Simulation summary

LaY4Al2 in #166
functional: r²SCAN
volume: 28.5 Å³/atom

CsRb4Br5 in I4/mmm
functional: HSE
volume: 44.0 Å³/atom

HfZr5Al2N2 in Amm2
functional: r²SCAN
volume: 17.4 Å³/atom

MnFe4Ge3 in #229
functional: rVV10
volume: 11.9 Å³/atom

Sc8C2O in #12
functional: SevenNet-0 (machine-learned potential)
volume: 17.9 Å³/atom

TiZn2Al5 in #2
functional: HSE
volume: 16.1 Å³/atom

Fe5WSi4 in #123
functional: GGA-PBEsol
volume: 10.7 Å³/atom

BaPdCl4 in #60
functional: GGA-PBEsol
volume: 26.3 Å³/atom
observed: volume = 27.02 Å³/atom (diffraction)